DFT results

compound; symmetry; system; measured; functional; remark; hole effective mass m_h* harmonically averaged over directions [m_e]
BaSnZr2O6; Pmm2; (001)-plane biaxial strain: -0.5%; -; GGA-PBEsol; doubtful; 2.339
orthorhombic germanium monosulfide; Pnma; (100)-plane biaxial strain: +3.6%; unstrained GeS (orthorhombic layered, Pnma): hole mass 2.44 m_e (along c, 77 K, ARPES); rev-vdW-DF2; doubtful; 0.586
Ba2MgB6O12; R-3; at 4.5 GPa; -; GGA-PBE; -; 2.658
Y2InGaS6; P-6m2; -; -; r2SCAN meta-GGA; -; 0.734
LaSO; Cmce; -; -; PBEsol+D3(BJ); doubtful; 0.880
Zn2SnSiO6; R3; -; -; LDA (VWN); -; 2.108
Ge5SnN8; Pm; +1% biaxial strain in the (100) plane, other dimensions held; -; GGA-PBEsol; doubtful; 1.612
6H-SiC; P63mc; -; hole mass 1 m_e (6H); r2SCAN meta-GGA; -; 0.600